DFT results

GaAl2Sb3 in Cc by r2SCANh -> static k value 12.1
Ag2CuAsS4 in I-4 by DFT-HSE06 -> atomic volume 21.3 Å³/atom
Sc6CoSb2(21-30) surface in P-62m by DFT-r2SCAN -> γ_surf 1.14 J/m²
zinc-blende Ge0.5Si0.5 by fully quasi-harmonic phonons in HSE06 (with r2SCAN's k-mesh correction) -> average linear thermal expansion coefficient at room temperature (HSE06, full QHA) 4.1 ppm/°C
ZrTa2N in P4/nmm by r2SCAN+rVV10 -> bulk modulus B 220 GPa
ilmenite-type LiNbO3 by r2SCANh -> calculated minimum vertical gap between the valence and conduction bands 5.33 eV, calculated band gap in the presence of spin-orbit coupling 5.33 eV, crystallographic density D_x 4.44 g/cm^3, energy relative to the most stable decomposition products 33 meV per atom; vs lab value: LiNbO3 (R3c): smallest direct gap = 4.0 eV (single crystal, 298 K, direct transition), band gap = 4.09 eV (UV absorption edge); LiNbO3 (point group 3m, R3c): density = 4.7 g/cm³ (single crystal)
PdCu5Al2 in Pbam by DFT-r2SCAN -> spectral bandwidth of optical hyperbolicity 0.00 eV, C* value in CIELAB colour space 15, CIELAB lightness 79.9, redness (a*) 9, b* 12, minimum ħω_p over polarizations 6.71 eV
SrLa2Co in R3m by DFT-r2SCAN -> bulk modulus B 22 GPa
YNiC2 in Amm2 by DFT-r2SCAN -> second-largest principal plasma energy ħω_p as a fraction of the largest 0.56, integrated solar absorptance A_sol of an optically flat surface 58 %, light transmittance τ_v of a layer of thickness 10 nm under daylight illumination 35 %, plasmonic figure of merit −ε′/ε″ at 633 nm 0.00, power reflection coefficient at 633 nm 44 %, ΔR between polarizations at 633 nm 22 points
BaW2O6(11-1) surface in C2/m by DFT-r2SCAN -> γ_surf 0.50 J/m²
ZnGa2S4 in P-42m by DD-r2SCANH with spin-orbit coupling -> calculated band gap E_g 3.67 eV
Li4Ni3Fe(PO4)4 in Pm, start: r²SCAN+U by spin-polarised G₀W₀@r2SCAN+U -> energy of the lowest unoccupied d state above the CBM (G0W0 from r2SCAN+U) 0.00 eV
Sc2InC MAX phase by DFT-r2SCAN -> modulus of rigidity 61 GPa, elastic modulus 150 GPa
FeSn2 in I4/mcm by DFT-r2SCAN -> modulus of rigidity 61 GPa, elastic modulus 147 GPa
CsAgThS3(010) surface in Cmcm by r2SCAN+rVV10 -> γ_surf 0.35 J/m²
NdBiAl2O6 in Imm2 by r2SCAN+rVV10 -> atomic volume 10.6 Å³/atom